{"compound": "PbTe2(100) slab", "space_group": "I4/mcm", "system": "13.8 Å slab", "method": "MS1", "electron affinity χ [eV]": 4.6}
{"compound": "YHg3", "space_group": "P63/mmc", "experiment": "volume = 22.56 Å³/atom (diffraction)", "method": "GGA-PBEsol", "average volume per atom [Å^3/atom]": 23}
{"compound": "Al2Se3 (dialuminum triselenide)", "space_group": "P3m1", "system": "two-dimensional crystal, 2-layer", "method": "r²SCAN+D3(BJ)", "remark": "doubtful", "E_vac − EF [eV]": 6.8}
{"compound": "Ta2Pd4Ag2Hg", "space_group": "Cm", "method": "mBEEF", "calculated bandgap [eV]": 0.0}
{"compound": "Zn2Ga3Al3", "space_group": "Immm", "method": "GGA-PBEsol", "remark": "without LO-TO splitting", "top zone-centre optical mode [cm^-1]": 249}
{"compound": "AgSn4Sb5(110) slab", "space_group": "I4/mmm", "system": "12.0 Å slab", "method": "HSE", "remark": "doubtful", "average DOS within approximately ±0.2 eV of the Fermi level [states/eV per atom]": 0.360}
{"compound": "Co3Ni2Ag(11-20) slab", "space_group": "P-6m2", "system": "3.8 Å slab", "method": "PBEsol+DMFT", "largest long-lived d-shell local moment in the paramagnetic state [μ_B]": 1.495, "maximum short-time (τ = 0) d-shell moment [μ_B]": 1.842, "mass enhancement factor": 4.075}
{"compound": "ordered Rb1.5K0.5S", "space_group": "P-4m2", "system": "phosphorus-on-sulfur substitution (P(S)), 1/8 substitution", "method": "SCAN0", "remark": "doubtful", "calculated maximum bandgap in the neighbourhood of the Fermi energy [eV]": 2.413}
{"compound": "YNiO3", "space_group": "R-3c", "experiment": "YNiO3 (phase not stated): ordered moment = 1.4 μB (for Ni, Ni2+ site, expanded octahedra, neutron diffraction)", "method": "HSE", "maximum site-projected spin moment [μ_B]": 1.175}
{"compound": "Ag5Al", "space_group": "P-62m", "method": "HSE", "average DOS within approximately ±0.2 eV of the Fermi level [states/eV per atom]": 0.215}
{"compound": "CdSnBi2(110) slab", "space_group": "I-42d", "system": "4.7 Å slab", "method": "HSE", "electron affinity χ [eV]": 4.0}
{"compound": "YSc2Sb3", "space_group": "I4/mmm", "method": "SevenNet-0 (machine-learned potential)", "bulk modulus B [GPa]": 56}
{"compound": "MgZn6S7", "space_group": "R3m", "system": "neutral zinc monovacancy (V(Zn)) (site 4 of 6), cell size N_atoms = 42", "method": "r²SCAN+rVV10", "remark": "doubtful: the moment doesn't fit the electron count, so bands are partly filled on this k-mesh", "net magnetic moment of the simulation cell (spin only) [μ_B]": 1.75, "maximum site-projected spin moment [μ_B]": 0.265}
{"compound": "Sn3PtS8", "space_group": "R-3m", "system": "neutral tin on the sulfur site (Sn(S)) (next to 1 Pt and 2 Sn), cell size N_atoms = 24", "method": "r²SCAN+D3(BJ)", "average outward movement of the atoms coordinating the defect site [Å]": 0.101, "maximum host-atom displacement Δr_max [Å]": 0.582}
{"compound": "Y4PdGa12", "space_group": "Im-3m", "system": "neutral N interstitial, 34-atom cell, from the pure elements", "method": "HSE", "remark": "doubtful: it includes the strain energy of another functional's geometry", "formation enthalpy [eV]": 1.0}
{"compound": "GdOCl", "space_group": "P4/nmm", "system": "(100) surface, 9.7 Å film", "method": "HSE03", "maximum site-projected spin moment [μ_B]": 6.932}
{"compound": "Mg2TiAu3(101) slab", "space_group": "P4/mmm", "system": "6.0 Å slab", "method": "DFT-LDA", "E_vac − EF [eV]": 3.7}
{"compound": "SrIrRh2Ga4", "space_group": "R-3m", "method": "PET-MAD-S 1.6 (machine-learned potential)", "enthalpy of formation [eV atom⁻¹]": -0.6}
{"compound": "Hf2VS4Te2", "system": "sheet", "method": "r²SCAN+D3(BJ)", "average DOS within approximately ±0.4 eV of the Fermi level [states/eV per atom]": 0.284, "spin polarization near EF [%]": 65.94, "maximum site-projected spin moment [μ_B]": 1.603}
{"compound": "Li3SbNi2O6", "space_group": "C2/m", "method": "GGA-PBEsol", "total magnetic moment per atom [μB/atom]": 0.3}
{"compound": "HfRu2FeC", "space_group": "P2/m", "system": "niobium-on-hafnium substitution (Nb(Hf)), 1/6 substitution", "method": "GGA-PBEsol", "substitution energy [eV]": 1.1}
{"compound": "BeTlCl3", "space_group": "C2/m", "system": "(110) surface, 13.5 Å film", "method": "HSE", "calculated lowest direct bandgap [eV]": 5.493}
{"compound": "Mn4CuS8(001) slab", "space_group": "F-43m", "system": "9.2 Å slab", "method": "GGA-PBEsol", "remark": "not the ground state; doubtful", "electron affinity χ [eV]": 5.4}
{"compound": "YZnPS", "space_group": "R-3m", "method": "HSE06+D3", "calculated lowest direct bandgap [eV]": 1.994, "harmonic mean of the directional hole effective masses [m0]": 0.406}
{"compound": "hexagonal close-packed titanium", "system": "zinc substitutional (Zn(Ti)), 1/36 substitution", "method": "DFT-LDA", "remark": "doubtful: it includes the strain energy of another functional's geometry", "substitution energy [eV]": -0.4}
{"compound": "Ag2TlAlS4", "space_group": "I-4", "system": "germanium-on-aluminum substitution (Ge(Al)), 1/4 substitution", "method": "GGA-PBEsol", "calculated maximum bandgap in the neighbourhood of the Fermi energy [eV]": 0.243, "calculated HOMO-LUMO gap [eV]": 0.000}
{"compound": "Y3Ni8Ga", "space_group": "Cm", "system": "neutral Ga-on-Y antisite (next to 1 Ga, 12 Ni and 3 Y), 36-atom cell, from the pure elements", "method": "GGA-PBEsol", "remark": "doubtful: it relaxed to a cell whose proportions differ from the given one's by over 8%", "formation enthalpy [eV]": 0.7}
{"compound": "HP2-SiS2", "space_group": "P21/c", "system": "Li substituting for Si (site 2 of 3), 1 in 12", "method": "PET-OMat-S (machine-learned potential)", "substitution energy [eV]": 1.5}
{"compound": "SrAu2Al2", "system": "(100) film, about 9 Å thick (on the ordered crystal's own axes)", "method": "r²SCAN", "calculated bandgap [eV]": 0.0}
{"compound": "RbAlSbH(11-20) slab", "space_group": "R3m", "system": "13.1 Å slab", "method": "r²SCAN", "electron affinity χ [eV]": 2.5}
{"compound": "BaMnZnF6", "space_group": "P312", "method": "GW (G0W0 from r²SCAN)", "calculated maximum bandgap in the neighbourhood of the Fermi energy [eV]": 6.026, "calculated HOMO-LUMO gap [eV]": 6.026}
{"compound": "Al5PAsSb3", "space_group": "Imm2", "system": "(100) surface, 8.4 Å film", "method": "r²SCAN", "calculated lowest direct bandgap [eV]": 1.161}